DFT results

| Compound | Space group | Case | Theory | Result | experimental value |
|---|---|---|---|---|---|
| AlB2-type scandium diboride | - | single copper impurity atom | DFT (r2SCAN) | heat of solution of Cu 1.05 eV; heat of solution of Cu at saturation 1.05 eV; change of volume by one atom of Cu -4.7 Å³; excess of the heat at saturation over that from the element 0.00 eV | - |
| NaGa3O5 | C2/m | (100) face | DFT (r2SCAN) | surface energy 0.71 J/m² | - |
| Zr6AuSn2 | P-62m | - | DFT (PBEsol) | bulk modulus 121 GPa | - |
| KIr4GaAl2Ge | P4/nmm | - | DFT (r2SCAN) | shear modulus 37 GPa; Young's modulus 86 GPa | - |
| scandium oxide | Pna21 | - | hybrid DFT (HSE06) | volume 12.3 Å³ per atom | Sc2O3 (Ia-3): volume 11.89 Å³/atom (296 K, diffraction) |
| MgSnS2 | R-3m | - | hybrid DFT (HSE06) | calculated band gap 0.89 eV | - |
| (CH4)(S8)2 | P-4 | - | r2SCAN+rVV10 | volume 22.5 Å³ per atom | - |
| Na2Yb2Th5 | P-3m1 | - | r2SCAN+rVV10 | net moment 0.00 μB per atom | - |